Q: What does PBEsol give for hexagonal MnNi$_5$ (P$\bar{6}$2m) (remark: without LO-TO splitting)?
A: The top optical phonon is 301 cm-1.

Task: estimate the SevenNet-l3i5 (machine-learned potential) result for tetragonal Y$_2$RuPt$_3$Si$_4$ (P$\bar{4}$m2) (remark: without LO-TO splitting).
Answer: top optical phonon 397 cm-1

Q: What does MACE-MPA-0 (machine-learned potential) give for rhombohedral Ba$_2$TlNbO$_6$ (R$\bar{3}$) (remark: without LO-TO splitting)?
A: The top optical phonon is 688 cm-1.

Q: What does r2SCAN give for rocksalt hafnium(IV) carbide (Fm$\bar{3}$m) (remark: without LO-TO splitting)?
A: The top optical phonon is 421 cm-1.

Q: What does PBEsol give for BaSrCa2P2O (I4mm) (remark: without LO-TO splitting)?
A: The top optical phonon is 389 cm-1.

Q: What does rVV10 give for monoclinic C$_2$H$_{12}$F$_6$N$_6$Ti (C2/m) (pressure: 2 GPa) (remark: without LO-TO splitting)?
A: The top optical phonon is 3463 cm-1.

Q: What does PET-OMat-S (machine-learned potential) give for tetragonal ordered Sr$_{2.5}$Ca$_{0.5}$Mg$_2$ (P4/mmm) (remark: without LO-TO splitting)?
A: The top optical phonon is 163 cm-1.

Task: estimate the PET-OMat-S (machine-learned potential) result for rhombohedral Ta$_2$RuCo$_3$ (R$\bar{3}$m) (remark: without LO-TO splitting).
Answer: top optical phonon 349 cm-1

Task: estimate the PET-MAD-S 1.6+D3(BJ) (machine-learned potential) result for wurtzite mercury(II) telluride (remark: without LO-TO splitting).
Answer: top optical phonon 144 cm-1
Experimentally, HgTe (zinc blende, F-43m) has a highest zone-centre phonon of 116 cm⁻¹ (film, 1.5 K, resonant Raman scattering).

Q: What does PET-OMAD-S (machine-learned potential) give for hexagonal La$_3$Zn$_4$Si$_2$ (P$\bar{6}$2m) (remark: without LO-TO splitting)?
A: The top optical phonon is 269 cm-1.

Q: What does PET-MAD-S 1.6 (machine-learned potential) give for monoclinic SnAg$_2$SbBi$_2$ (Cm) (remark: doubtful: it relaxed to a cell whose proportions differ from the given one's by over 8%; without LO-TO splitting)?
A: The top optical phonon is 130 cm-1.

Task: estimate the PET-OMAD-S (machine-learned potential) result for monoclinic La$_4$AgAuPb$_4$ (Cm) (remark: without LO-TO splitting).
Answer: top optical phonon 132 cm-1

Q: What does PBEsol give for cubic TiTcPdAl (F$\bar{4}$3m) (remark: without LO-TO splitting)?
A: The top optical phonon is 308 cm-1.

Q: What does MACE-MPA-0 (machine-learned potential) give for trigonal Cd$_5$ZnS$_5$Te (P3m1) (remark: without LO-TO splitting)?
A: The top optical phonon is 285 cm-1.

Task: estimate the r2SCAN result for orthorhombic MnCo$_3$Te$_2$Se$_2$ (Cmm2) (remark: doubtful; without LO-TO splitting).
Answer: top optical phonon 252 cm-1

Q: What does PET-OMat-S (machine-learned potential) give for Sr3Ca3Si10 (C2) (remark: without LO-TO splitting)?
A: The top optical phonon is 401 cm-1.

Q: What does PET-OMat-S (machine-learned potential) give for a sheet of Ge2SSe (remark: doubtful: it relaxed to a cell whose proportions differ from the given one's by over 8%; without LO-TO splitting)?
A: The top optical phonon is 299 cm-1.

Task: estimate the PET-OMAD-S+D3(BJ) (machine-learned potential) result for monoclinic C$_{10}$H$_9$NO$_2$ (P2$_1$) (remark: without LO-TO splitting).
Answer: top optical phonon 3114 cm-1

Task: estimate the PBEsol result for AlTa2W8 (C2/m) (remark: without LO-TO splitting).
Answer: top optical phonon 308 cm-1

Q: What does optPBE-vdW give for cubic Laves phase LaNi$_2$ (remark: without LO-TO splitting)?
A: The top optical phonon is 203 cm-1.

Task: estimate the PET-MAD-S 1.6 (machine-learned potential) result for cubic NaAg$_2$AlH$_6$ (Fm$\bar{3}$m) (remark: without LO-TO splitting).
Answer: top optical phonon 1784 cm-1

Q: What does PET-MAD-S 1.6+D3(BJ) (machine-learned potential) give for monoclinic C$_2$H$_8$FN$_4$O$_4$P (Cc) (pressure: 4.5 GPa) (remark: without LO-TO splitting)?
A: The top optical phonon is 3658 cm-1.

Q: What does PET-OMAD-S (machine-learned potential) give for monoclinic InTeS (P2$_1$/c) (remark: doubtful: it relaxed to a cell whose proportions differ from the given one's by over 8%; without LO-TO splitting)?
A: The top optical phonon is 289 cm-1.

Task: estimate the PET-MAD-S 1.6 (machine-learned potential) result for rhombohedral TaVSi$_2$ (R$\bar{3}$m) (remark: without LO-TO splitting).
Answer: top optical phonon 400 cm-1

Task: estimate the PET-OMat-S (machine-learned potential) result for Fe3Al2 (Fdd2) (remark: without LO-TO splitting).
Answer: top optical phonon 382 cm-1

Task: estimate the r2SCAN result for cubic RhPt$_3$ (Pm$\bar{3}$m) ((001) in-plane biaxial strain of +1.2%) (remark: without LO-TO splitting).
Answer: top optical phonon 201 cm-1

Task: estimate the r2SCAN+rVV10 result for rhombohedral NbSiC$_2$ (R3m) (remark: without LO-TO splitting).
Answer: top optical phonon 846 cm-1

Task: estimate the PET-OMat-S (machine-learned potential) result for CuCo4 (I4/m) (remark: without LO-TO splitting).
Answer: top optical phonon 256 cm-1

Task: estimate the LDA result for Li6PO5I (F-43m) (remark: without LO-TO splitting).
Answer: top optical phonon 1021 cm-1

Q: What does PBEsol give for trigonal Na$_2$ThSb$_2$ (P$\bar{3}$m1) (remark: without LO-TO splitting)?
A: The top optical phonon is 176 cm-1.

Task: estimate the PET-OMAD-S (machine-learned potential) result for orthorhombic Cd$_2$Hg$_2$SeTe$_3$ (Fmm2) (remark: without LO-TO splitting).
Answer: top optical phonon 173 cm-1

Q: What does r2SCAN give for tetragonal BaAl$_4$ (I4/mmm) ((001) in-plane biaxial strain of +1.5%) (remark: without LO-TO splitting)?
A: The top optical phonon is 323 cm-1.